First-principles data

| Compound | Symmetry | System | Method | Result | experimental value |
|---|---|---|---|---|---|
| BaRh2GaAs | I4mm | +0.5% biaxial strain in the (100) plane | r2SCAN | density of states within about 0.2 eV of the Fermi level 0.264 states/eV per atom; energy relative to the unstrained cell 0.403 meV/atom; mean in-plane stress, positive in tension 0.587 GPa | - |
| Lu4CS3 | I4/mmm | on the lattice of Sc4CS3 | PBEsol | density of states within about 0.2 eV of the Fermi level 0.245 states/eV per atom | - |
| Ta2V4CN2 | C2 | - | PBEsol | density of states within about 0.2 eV of the Fermi level 0.462 states/eV per atom; shear modulus (Hill average) 149.0 GPa; Young's modulus (Hill average) 380.0 GPa; Poisson's ratio (Hill average) 0.275; longitudinal speed of sound in a polycrystal 6.979 km/s; transverse speed of sound in a polycrystal 3.889 km/s | - |
| Rh2CuAl | P4mm | - | LDA (VWN) | density of states within about 0.2 eV of the Fermi level 0.902 states/eV per atom; mean Fermi velocity 2.957 10⁵ m/s | - |
| Zn2Al | Fm-3m | - | HSE06 | density of states within about 0.2 eV of the Fermi level 0.299 states/eV per atom; mean Fermi velocity 13.54 10⁵ m/s | - |
| Sr2Au2ZnSi5 | Amm2 | - | WC | density of states within about 0.2 eV of the Fermi level 0.365 states/eV per atom | - |
| Pt4AuCuSn2 | Amm2 | on the lattice of Ni4AuCuSn2 | HSE06 | density of states within about 0.2 eV of the Fermi level 0.269 states/eV per atom | - |
| Hf2V2C3N | Pmmm | - | r2SCAN | density of states within about 0.2 eV of the Fermi level 0.372 states/eV per atom | - |
| CrB-type NbB | - | +3% shear strain between [001] and [010] | SCAN+rVV10 | density of states within about 0.2 eV of the Fermi level 0.223 states/eV per atom; mean Fermi velocity 6.196 10⁵ m/s; energy relative to the unstrained cell 6.224 meV/atom; shear stress 5.807 GPa | - |
| WNbS2Se2 | R3m | - | r2SCAN | density of states within about 0.2 eV of the Fermi level 0.462 states/eV per atom | - |
| Si3C2Ge | I-4m2 | +3% biaxial strain in the (100) plane | LDA | density of states within about 0.2 eV of the Fermi level 0.168 states/eV per atom | - |
| ZrNi6Al | P4/mmm | - | vdW-DF-cx | density of states within about 0.2 eV of the Fermi level 0.749 states/eV per atom | - |
| ThCr2Si2-type LaCo2P2 | - | at 4 GPa | r2SCAN | density of states within about 0.2 eV of the Fermi level 0.576 states/eV per atom; spin polarisation near the Fermi level 23.20 %; largest spin moment on one atom 0.670 μB | LaCo2P2 (I4/mmm) at ambient pressure: ordered moment 0.46 μB (single crystal, for Co, 2 K, spontaneous magnetisation per Co) |
| Sc2CuAl3 | Cm | on the lattice of Y2CuAl3 | HSE12s | density of states within about 0.2 eV of the Fermi level 0.577 states/eV per atom | - |
| ScZrZn | P4/nmm | - | HISS | density of states within about 0.2 eV of the Fermi level 0.536 states/eV per atom | - |
| Mo3Ru | P4/mmm | - | r2SCAN | density of states within about 0.2 eV of the Fermi level 1.143 states/eV per atom; mean Fermi velocity 3.643 10⁵ m/s | - |